Q: What does HSE03 give for tetragonal Y4RuCo (space group I422)?
A: The theoretical band gap is 0.00 eV.

Q: What does PBEsol give for rhombohedral Cs2Na2HgAs2 (space group R-3m)?
A: The lowest optical phonon at the zone centre (negative if imaginary) is 30.20 cm⁻¹.

Q: What does PBEsol give for cubic AlVO4 (space group Fd-3m)?
A: The bulk modulus is 196 GPa.

Task: estimate the HSE06 result for trigonal NbWMo4 (space group P3m1).
Answer: volume 15.8 Å³/atom

Task: estimate the LDA result for Pb3HgSTe3 (space group R3m).
Answer: volume 28.7 Å³/atom

Task: estimate the Stillinger-Weber (force field) result for monoclinic Cd4Zn2Se3STe2 (space group C2).
Answer: bulk modulus 57 GPa

Q: What does HSE06 give for tetragonal WTi5C3N3 (space group P4mm)?
A: The volume is 9.7 Å³/atom.

Task: estimate the r2SCAN result for Sc2RhZn (space group Fm-3m).
Answer: volume 17.4 Å³/atom

Q: What does LDA give for Cs2ZnF5 (space group P4/mmm)?
A: The lowest optical phonon at the zone centre (negative if imaginary) is 64.93 cm⁻¹.

Task: estimate the PBEsol result for rhombohedral ordered ZnSn0.5Si0.5O3 (space group R3).
Answer: electron effective mass 0.25 m_e

Task: estimate the PBEsol result for trigonal SrMgPt2Si2 (space group P-3m1).
Answer: resistivity at 300 K 16.2 μΩ cm

Task: estimate the PBEsol result for pyroxene-type BiGaO3 (+1.2% uniaxial strain along [001]).
Answer: mean electronic relative permittivity 5.299 and long-wavelength refractive index (mean over directions) 2.302

In the lab, YPt2Si2 (P4/nmm) shows a band gap of 0 eV (a metal, no gap).
Task: estimate the r2SCAN+rVV10 result for YPt2Si2 (space group I4/mmm).
Answer: theoretical band gap 0.00 eV

Q: What does r2SCAN give for monoclinic FeRu3 (space group C2/m) (remark: not the ground state)?
A: The density of states within about 0.2 eV of the Fermi level is 1.015 states/eV per atom, the mean Fermi velocity is 3.968 10⁵ m/s, the spin polarisation near the Fermi level is 9.01 % and the largest spin moment on one atom is 2.961 μB.

Task: estimate the r2SCAN result for trigonal ordered Sn0.5Ge0.5 (space group P3m1).
Answer: lowest optical phonon at the zone centre (negative if imaginary) 37.89 cm⁻¹

Q: What does PBEsol give for rhombohedral TeO3 (space group R-3c)?
A: The elastic constant C44 is 164.0 GPa, the Poisson's ratio (Hill average) is 0.119, the longitudinal speed of sound in a polycrystal is 6.104 km/s, the transverse speed of sound in a polycrystal is 4.013 km/s and the elastic Debye temperature is 576.6 K.

Task: estimate the r2SCAN result for orthorhombic Sr2SnO4 (space group Cmce) (at 2.5 GPa) (remark: without LO-TO splitting).
Answer: highest zone-center phonon 792 cm-1

Q: What does HSE06 give for SrLu2O4 (space group Fd-3m)?
A: The theoretical smallest direct gap is 5.179 eV.

Q: What does Stillinger-Weber (force field) give for monoclinic ordered HgS0.25Te0.75 (space group Cm)?
A: The bulk modulus is 47 GPa.

Q: What does LDA+U give for tetragonal ordered Ge0.5Si0.5O2 (space group I-4)?
A: The theoretical band gap is 4.61 eV.

Q: What does HSE06 give for tetragonal Si5Sn (space group I-4m2)?
A: The theoretical smallest direct gap is 0.903 eV.

Q: What does HSE06 give for tetragonal WIr2Ni (space group I4/mmm)?
A: The theoretical band gap is 0.00 eV.

Q: What does SevenNet-0 (machine-learned potential) give for hexagonal CoNi5 (space group P-62m)?
A: The shear modulus (Hill average) is 83.21 GPa, the Young's modulus (Hill average) is 221.8 GPa, the elastic constant C11 is 343.4 GPa, the elastic constant C12 is 182.5 GPa, the elastic constant C13 is 136.1 GPa and the elastic constant C33 is 391.8 GPa.

Task: estimate the HSE06 result for Be2AuGaSe4 (space group I-42m).
Answer: formation energy -0.63 eV/atom